First-principles data

Calculations on ordered Ga₀.₅Al₀.₅P in R3m, No. 160 (-1.5% biaxial strain parallel to (112̄0)) with GFN1-xTB (tight binding) yield a V/N of 21 A^3/atom. With PBEsol, we obtain for PtPd₃Ni₂Si₃ in Amm2, No. 38 (ε_[001] = -1%, uniaxial) a V/N of 13 A^3/atom. Calculations on ZnSe in Fm3̄m, No. 225 with TPSS yield a density of states N(E) averaged over approximately EF ± 0.2 eV of 0.233 states/eV per atom and an average Fermi velocity of 4.751 10⁵ m/s. Calculations on PbCaH₄ in Pmn2₁, No. 31 with PBE+D3(BJ) yield a V/N of 13 A^3/atom. Calculations on WMoN in I41md (-1% uniaxial strain along [110]) with PET-MAD-S 1.6 (machine-learned potential) yield a V/N of 12 A^3/atom. With PBE, we obtain for CGeSi₁₄ in P4̄2m, No. 111 a V/N of 19 A^3/atom. Calculations on a nanosheet of ordered WS₁.₅Se₀.₅ (+1% in-plane biaxial strain) with LDA yield a mh* (harmonic average over directions) of 1.736 m₀. With LDA+U, we obtain for grattarolaite (Fe₃PO₇) (-2.4% biaxial strain parallel to (0001)) (remark: not the ground state; doubtful) an effective mass of electrons of 2.43 m₀. Calculations on CdS in P63/mmc with r2SCAN+rVV10 yield a calculated Eg^dir of 1.246 eV. In experiments on CdS (P63mc), the band gap is 2.42 eV (bulk). With LDA, we obtain for CdSiSeTe₂ in R3m, No. 160 (-2.4% biaxial strain parallel to (0001)) a calculated energy band gap of 0.0 eV. Calculations on InGaAs2 in P-4m2 (on the lattice of InGaP2) with MACE-MPA-0 (machine-learned potential) yield a K0 of 91 GPa. With WC, we obtain for ordered In₀.₅Ga₀.₅P₀.₅As₀.₅ in R3m, No. 160 (remark: doubtful: the gap is so narrow that the bands may be crossed or inverted) a calculated Eg^dir of 0.091 eV. With PBE, we obtain for CdSeO4 in Cmcm (+1.5% uniaxial strain along [100]) an effective mass of electrons of 0.36 m₀. Calculations on NaPdIn in F4̄3m, No. 216 (at 1.5 GPa) with PBE yield a density of states N(E) averaged over approximately EF ± 0.2 eV of 0.391 states/eV per atom and an average Fermi velocity of 8.154 10⁵ m/s. With PBEsol, we obtain for Li₆AsO₅Cl in F4̄3m, No. 216 (+1.5% biaxial strain parallel to (001)) a calculated energy band gap of 3.7 eV. Calculations on MnSnTa₂O₈ in C2/m, No. 12 (+0.8% biaxial strain parallel to (100)) with PET-OMat-S (machine-learned potential) yield an E(ε) − E(0) of 0.753 meV per atom and a mean in-plane normal stress in the tension-positive convention of 0.985 GPa. With vdW-DF-C09, we obtain for H₂CdO₂ in P3̄m1, No. 164 a V/N of 10 A^3/atom. Measurements on H2CdO2 (Cm) find a volume of 9.85 Å³/atom (diffraction). With PW91, we obtain for Nb₃B₄ in Immm, No. 71 a density of states N(E) averaged over approximately EF ± 0.2 eV of 0.305 states/eV per atom. Calculations on Cd3S2Te in P3m1 (-3% biaxial strain in the (0001) plane) with r2SCAN yield an E(ε) − E(0) of 15.31 meV per atom and a mean in-plane normal stress in the tension-positive convention of -2.769 GPa. With MS2, we obtain for ordered YAl₀.₅In₀.₅N₂ in I4̄m2, No. 119 a V/N of 13 A^3/atom. Calculations on Lu₂Sc₂Sn₃ in P6̄m2, No. 187 (at 6 GPa) with PBEsol yield a V/N of 27 A^3/atom. With PBE, we obtain for CoCd₅O₆ in P3m1, No. 156 a total magnetic moment per atom of 0.3 μB per atom. Calculations on Li2AuP in P63/mmc (+2.4% biaxial strain in the (0001) plane, other dimensions held) with LDA yield a density of states N(E) averaged over approximately EF ± 0.2 eV of 0.073 states/eV per atom. With rev-vdW-DF2, we obtain for SiO2 in P6222 a calculated Eg^dir of 5.717 eV. Measurements on SiO2 (P42/mnm) find an optical gap of 8.75 eV (single crystal, 290 K, optical absorption threshold). Calculations on cubic Laves phase LuAl₂ in Fd3̄m, No. 227 with revTPSS yield a density of states N(E) averaged over approximately EF ± 0.2 eV of 0.618 states/eV per atom. Calculations on MnSe in R3̄m, No. 166 (+1% biaxial strain parallel to (112̄0)) with PBEsol yield a V/N of 19 A^3/atom. In experiments on unstrained MnSe (P63mc), the volume is 24.70 Å³/atom (diffraction). With r2SCAN, we obtain for ScTe in P6₃/mmc, No. 194 (ε_[112̄0] = +1.5%, uniaxial) a V/N of 26 A^3/atom. Experiment gives unstrained ScTe (P63/mmc) a volume of 24.71 Å³/atom (293 K, diffraction). Calculations on Ta2O5 in I4/mmm with PBE (remark: doubtful: it includes the strain energy of another functional's geometry) yield a heat of formation of -2.7 eV per atom. As measured, Ta2O5 (β) has a formation enthalpy of -489 kcal/mol (powder, 298.15 K, combustion bomb calorimetry). With PET-MAD-S 1.6 (machine-learned potential), we obtain for MgGa₂GeN₄ in Pmm2, No. 25 a shear modulus (VRH average) of 98.15 GPa and a Hill-averaged Young's modulus of 245.1 GPa. Calculations on Ga₄Al₂N₅P in P3m1, No. 156 with r2SCAN yield a heat of formation of -0.7 eV per atom. With PBEsol, we obtain for ordered Au₃Ga₀.₅Al₀.₅F₆ in R3̄m, No. 166 (at 5 GPa) an a of 6.316 Å, a cell parameter along the c axis of 22.98 Å, a density of 9.453 g/cm3, an average distance from each atom to its closest neighbor of 2.011 Å, a shortest Ga nearest-neighbour distance of 1.882 Å and a first-shell Ga bond distance (max.) of 1.882 Å. With PBEsol, we obtain for PbGeZrTiO₆ in Pmm2, No. 25 (in the SnPbZrTiO₆ lattice) (remark: doubtful) an effective mass of electrons of 0.43 m₀.